DFT results

At the LDA level, Ga2TaNbO8 (I-4m2, tetragonal) shows a cell volume per atom of 10.8 Å^3/atom.

According to r2SCAN, PdCoSi (P-62m, hexagonal) has a calculated band-gap energy of 0.00 eV.

At the MACE-MPA-0 (machine-learned potential) level, PbCaZr2O6 (I-42m, tetragonal) (remark: without LO-TO splitting) shows an ω_max(Γ) of 763 cm⁻¹.

At the PBE+D3(BJ) level, VSnS3Se (P3m1, trigonal) (+1.2% [11-20]/[1-100] shear strain) shows a calculated band-gap energy of 0.00 eV.

At the SCAN level, B3 beryllium telluride shows a cell volume per atom of 22.4 Å^3/atom.

According to rev-vdW-DF2, 1T-titanium(IV) selenide (P-3m1, trigonal) (biaxially strained by +0.8% in the (0001) plane) has a cell volume per atom of 21.6 Å^3/atom. As measured, unstrained TiSe2 (P-3m1) has a volume of 21.60 Å³/atom (diffraction).

According to rev-vdW-DF2, MnPtAs (P4_2/mmc, tetragonal) has a cell volume per atom of 18.1 Å^3/atom.

At the PET-OMat-S (machine-learned potential) level, MnPdNi6 (P4/mmm, tetragonal) shows a lowest zone-center optical phonon frequency (negative if imaginary) of 122.4 cm⁻¹.

According to r2SCAN, cadmium(II) sulfate (F-43m, cubic) (at 1.5 gigapascals) has a lattice parameter a of 8.244 Å, a mass per unit volume of 2.471 g/cm3 and a mean NN distance of 1.567 Å. In experiments on CdSO4 (orthorhombic, Pmn21) at ambient pressure, the density is 4.691 g/cm³.

According to PBE+U, Rb2NiSn2O6 (C2221) has a magnetic moment per atom of 0.18 μB/atom.

At the LDA level, Rb2TaNbO6 (P4/mmm) shows a calculated minimum direct energy gap of 1.931 eV.

At the r2SCAN level, KNaMnO3 (Cmcm, orthorhombic) shows a magnetic moment per atom of 0.00 μB/atom.

According to PBEsol, CoNiSn8 (C222, orthorhombic) has a formation enthalpy of -0.13 eV/atom.

At the PBE level, Rb3Cl2Br (P-6m2) shows a static dielectric constant κ of 5.9.

At the PBEsol level, antiperovskite Cu3PdN shows a bulk modulus B of 191 GPa.

According to PET-MAD-S 1.6 (machine-learned potential), WSiC2 (P6_3mc, hexagonal) (biaxially strained by -2.4% in the (10-10) plane) has a ΔE vs. the undeformed cell of 20.02 meV/atom and an average in-plane stress (tensile positive) of -11.81 GPa.

According to PBE, Hf3Zr (Pmm2, orthorhombic) (biaxially strained by +1.2% in the (010) plane) has a density of states within about 0.2 eV of the Fermi energy of 0.799 states/eV per atom and a Fermi-surface average of vF of 3.442 10⁵ m/s.

According to optB88-vdW, tetragonal BaO2 (I4/mmm) (+1% uniaxial strain along [100]) has a calculated minimum direct energy gap of 2.444 eV.

According to LDA, LaTiAl2O6 (I-42m, tetragonal) (keeping the LaYAl2O6 lattice) has a largest atomic spin magnetic moment of 1.031 μB.

According to optB88-vdW, GaNbCS (R3m) has a calculated band-gap energy of 0.00 eV.

According to PET-OMat-S (machine-learned potential), TiWGe (P-62m, hexagonal) has a lowest zone-center optical phonon frequency (negative if imaginary) of 98.29 cm⁻¹.

At the PBE level, Au8Sb3As (P4mm, tetragonal) shows a density of states within about 0.4 eV of the Fermi energy of 0.420 states/eV per atom.

At the PET-OMat-S (machine-learned potential) level, MoMnN (P2/c, monoclinic) shows a formation enthalpy of -0.24 eV/atom.

At the LDA level, Cr2As (P4/nmm) (-1% biaxial strain in the (001) plane) shows an out-of-plane strain normal to (001) of 0.616 %.

At the PBEsol level, W3Nb (Cmmm, orthorhombic) (remark: without LO-TO splitting) shows an ω_max(Γ) of 232 cm⁻¹.

According to PBEsol, Ba4ScNbSe8 (C2/m, monoclinic) (remark: doubtful: it includes the strain energy of another functional's geometry) has a formation enthalpy of -1.63 eV/atom.

According to PBE+D3(BJ), MgSn7O8 (I4mm, tetragonal) has a lattice parameter a of 3.856 Å, a lattice parameter c of 37.52 Å, a mass per unit volume of 5.855 g/cm3, a mean NN distance of 2.188 Å, a d_min(Mg–first shell) of 1.984 Å and a d_max from Mg to its first coordination shell of 1.984 Å.

According to PBEsol, InAlAs2 (P3m1, trigonal) (under uniaxial strain of +3.6% in the [0001] direction, other dimensions fixed) has a ΔE vs. the undeformed cell of 12.52 meV/atom and a σ_uniaxial (tensile > 0) of 4.275 GPa.

At the PBE level, TiGeC2 (P6_3mc, hexagonal) shows a calculated minimum direct energy gap of 1.352 eV.

According to r²SCAN+D3(BJ), Al2CS (R-3m, rhombohedral) (uniaxial strain ∥ [1-100]: +1%) has a calculated minimum direct energy gap of 1.143 eV.

At the PBEsol level, Ta3NbC4 (C2/m, monoclinic) (under uniaxial strain of +1% in the [001] direction, other dimensions fixed) shows a calculated band-gap energy of 0.00 eV.

According to LAK, MnFe2Pt3Ni6 (Pmm2, orthorhombic) (biaxially strained by +1.2% in the (100) plane) has a density of states within about 0.4 eV of the Fermi energy of 0.428 states/eV per atom, a spin polarization near the Fermi level of -36.74 % and a largest atomic spin magnetic moment of 3.847 μB.